Calculated properties

Compound, Symmetry, Method, B_0 [GPa], experiment
Al4CuPt, #123, PET-MAD-S 1.6 (machine-learned potential), 107, -
MoO3, #191, GGA-PBEsol, 171, -
ZnMnCdMg3O6, #8, PET-OMat-S (machine-learned potential), 109, -
La3SrSi8, #21, MACE-MPA-0 (machine-learned potential), 73, -
Al3Pd2NiY3, #174, MACE-MPA-0 (machine-learned potential), 82, -
Au, Fm-3m, EAM (force field), 167, bulk modulus = 171 GPa
Pb3S2Se, P-3m1, GGA-PBE, 51, -
Hg4Cd4Te7Se, #156, MACE-MPA-0 (machine-learned potential), 34, -
AlPtCo2, #47, EAM (force field), 169, -
MgZn3I8, P-3m1, DFT-LDA, 33, -
NiCoFe, #156, EAM (force field), 156, "NiCoFe (alloy, Fm-3m): bulk modulus = 177 GPa (from single-crystal sound velocities)"
rock-salt ZnO, Fm-3m, GGA-PBEsol, 187, "bulk modulus = 191 GPa (powder, 300 K, X-ray P-V-T Birch-Murnaghan fit)"
GaN, -, GGA-PBEsol, 189, bulk modulus = 203 GPa (wurtzite)
Sn2SiGe7C10, #5, MACE-MPA-0 (machine-learned potential), 180, -
Ni5Co4Fe3, #25, EAM (force field), 160, -
Li3NbTe4, P-43m, GGA-PBE, 9, -